Calculated properties

Hf<sub>2</sub>ZrPd<sub>4</sub>Si<sub>4</sub> (Immm)
functional: DFT-PBEsol
Hill shear modulus: 95.09 GPa
aggregate Young's modulus Y (VRH): 243.1 GPa
Poisson's ratio (Voigt–Reuss–Hill average): 0.279
isotropic aggregate V<sub>P</sub>: 5.712 km s⁻¹
isotropic aggregate V<sub>S</sub>: 3.165 km s⁻¹
Debye temperature derived from elastic moduli: 419.3 K

ordered Zr<sub>0.75</sub>Ti<sub>0.25</sub>As (P3m1)
functional: MACE-MPA-0 (machine-learned potential)
Hill shear modulus: 78.76 GPa
aggregate Young's modulus Y (VRH): 192.5 GPa
elastic tensor component C<sub>11</sub>: 192.7 GPa
elastic tensor component C<sub>12</sub>: 54.42 GPa
elastic tensor component C<sub>13</sub>: 87.49 GPa
elastic tensor component C<sub>33</sub>: 200.7 GPa

Mn<sub>3</sub>Sn<sub>2</sub> (R-3m)
functional: MACE-MPA-0 (machine-learned potential)
remark: not the ground state
Hill shear modulus: 42.63 GPa
aggregate Young's modulus Y (VRH): 99.78 GPa
elastic tensor component C<sub>11</sub>: 124.6 GPa
elastic tensor component C<sub>12</sub>: 35.22 GPa
elastic tensor component C<sub>13</sub>: 5.78 GPa
elastic tensor component C<sub>33</sub>: 115.1 GPa

BaAl2O4 (Ama2)
functional: DFT-PBEsol
Hill shear modulus: 41.83 GPa
aggregate Young's modulus Y (VRH): 108.3 GPa
Poisson's ratio (Voigt–Reuss–Hill average): 0.295
isotropic aggregate V<sub>P</sub>: 5.910 km s⁻¹
isotropic aggregate V<sub>S</sub>: 3.188 km s⁻¹
Debye temperature derived from elastic moduli: 432.3 K
observed: BaAl2O4 (P63): Debye temperature 428 K (polycrystal, calorimetric, relaxation calorimetry)

CaB<sub>4</sub> (Pnma)
functional: MACE-MPA-0 (machine-learned potential)
Hill shear modulus: 102.5 GPa
aggregate Young's modulus Y (VRH): 249.6 GPa
maximum zone-centre vibrational frequency of the computational cell: 1003 1/cm
Poisson's ratio (Voigt–Reuss–Hill average): 0.218
isotropic aggregate V<sub>P</sub>: 10.01 km s⁻¹
isotropic aggregate V<sub>S</sub>: 6.015 km s⁻¹

ZrTe2 (C2/m)
functional: MACE-MPA-0 (machine-learned potential)
Hill shear modulus: 30.51 GPa
aggregate Young's modulus Y (VRH): 78.03 GPa
Poisson's ratio (Voigt–Reuss–Hill average): 0.279
isotropic aggregate V<sub>P</sub>: 3.714 km s⁻¹
isotropic aggregate V<sub>S</sub>: 2.056 km s⁻¹
Debye temperature derived from elastic moduli: 228.5 K

Y3Rh2In (P4/mmm)
functional: PET-MAD-S 1.6 (machine-learned potential)
Hill shear modulus: 27.31 GPa
aggregate Young's modulus Y (VRH): 73.31 GPa
elastic tensor component C<sub>11</sub>: 124.5 GPa
elastic tensor component C<sub>12</sub>: 55.30 GPa
elastic tensor component C<sub>13</sub>: 66.42 GPa
elastic tensor component C<sub>33</sub>: 82.80 GPa

Au2Ni3Sn2 (R-3m)
functional: MACE-MPA-0 (machine-learned potential)
Hill shear modulus: 30.03 GPa
aggregate Young's modulus Y (VRH): 83.45 GPa
elastic tensor component C<sub>11</sub>: 188.8 GPa
elastic tensor component C<sub>12</sub>: 129.2 GPa
elastic tensor component C<sub>13</sub>: 79.72 GPa
elastic tensor component C<sub>33</sub>: 186.0 GPa

YTaGe (P4/nmm)
functional: SevenNet-0 (machine-learned potential)
Hill shear modulus: 18.44 GPa
aggregate Young's modulus Y (VRH): 51.60 GPa
elastic tensor component C<sub>11</sub>: 118.6 GPa
elastic tensor component C<sub>12</sub>: 76.11 GPa
elastic tensor component C<sub>13</sub>: 64.28 GPa
elastic tensor component C<sub>33</sub>: 119.4 GPa

BeZnTe<sub>2</sub> (Cm)
functional: DFT (r2SCAN)
Hill shear modulus: 32.25 GPa
aggregate Young's modulus Y (VRH): 80.87 GPa
Poisson's ratio (Voigt–Reuss–Hill average): 0.254
isotropic aggregate V<sub>P</sub>: 4.262 km s⁻¹
isotropic aggregate V<sub>S</sub>: 2.448 km s⁻¹
Debye temperature derived from elastic moduli: 275.3 K

Pb3SnTe3S (Cm)
functional: PET-MAD-S 1.6 (machine-learned potential)
Hill shear modulus: 11.16 GPa
aggregate Young's modulus Y (VRH): 29.31 GPa
maximum zone-centre vibrational frequency of the computational cell: 193.0 1/cm
alloy formation enthalpy from the R-3m parent compounds Pb<sub>3</sub>SnS<sub>4</sub> and Pb<sub>3</sub>SnTe<sub>4</sub>: 24.48 meV per atom
Poisson's ratio (Voigt–Reuss–Hill average): 0.313
isotropic aggregate V<sub>P</sub>: 2.371 km s⁻¹

MgLaCu<sub>2</sub>Al (I-4m2)
functional: PET-OMat-S (machine-learned potential)
Hill shear modulus: 17.06 GPa
aggregate Young's modulus Y (VRH): 47.17 GPa
elastic tensor component C<sub>11</sub>: 75.69 GPa
elastic tensor component C<sub>12</sub>: 64.56 GPa
elastic tensor component C<sub>13</sub>: 58.23 GPa
elastic tensor component C<sub>33</sub>: 88.57 GPa

MgVO<sub>3</sub> (Cmcm)
functional: DFT-PBEsol
Hill shear modulus: 34.61 GPa
aggregate Young's modulus Y (VRH): 94.40 GPa
maximum site-projected spin moment: 0.754 Bohr magnetons
Poisson's ratio (Voigt–Reuss–Hill average): 0.364
isotropic aggregate V<sub>P</sub>: 7.400 km s⁻¹
isotropic aggregate V<sub>S</sub>: 3.423 km s⁻¹

CaLa<sub>4</sub>Ag<sub>5</sub> (P4/mmm)
functional: PET-MAD-S 1.6 (machine-learned potential)
Hill shear modulus: 10.35 GPa
aggregate Young's modulus Y (VRH): 28.93 GPa
elastic tensor component C<sub>11</sub>: 52.00 GPa
elastic tensor component C<sub>12</sub>: 44.39 GPa
elastic tensor component C<sub>13</sub>: 43.00 GPa
elastic tensor component C<sub>33</sub>: 60.45 GPa

LaFeSn<sub>3</sub> (I4mm)
functional: PET-OMat-S (machine-learned potential)
Hill shear modulus: 30.63 GPa
aggregate Young's modulus Y (VRH): 79.80 GPa
elastic tensor component C<sub>11</sub>: 122.0 GPa
elastic tensor component C<sub>12</sub>: 31.35 GPa
elastic tensor component C<sub>13</sub>: 48.84 GPa
elastic tensor component C<sub>33</sub>: 103.7 GPa

Ca2ScO3 (Immm)
functional: MACE-MPA-0 (machine-learned potential)
Hill shear modulus: 67.29 GPa
aggregate Young's modulus Y (VRH): 165.9 GPa
Poisson's ratio (Voigt–Reuss–Hill average): 0.233
isotropic aggregate V<sub>P</sub>: 7.380 km s⁻¹
isotropic aggregate V<sub>S</sub>: 4.354 km s⁻¹
Debye temperature derived from elastic moduli: 603.3 K